Calculated properties

ZrS [P4/nmm], -1% biaxial strain in the (100) plane by DFT (LDA) → volume 17 Å^3/atom; vs expt.: unstrained ZrS (P4/nmm): volume 19.88 Å³/atom (diffraction)
TiPdNi2Si4 [Pm], -3% biaxial strain in the (001) plane by DFT (LDA) → volume 13 Å^3/atom
V2ZrSi2 [No. 139] by DFT-PBE → volume 15 Å^3/atom
Hf2Li [No. 139] by MACE-MPA-0 (machine-learned potential) (remark: doubtful: it relaxed to a cell whose proportions differ from the given one's by over 8%) → volume 22 Å^3/atom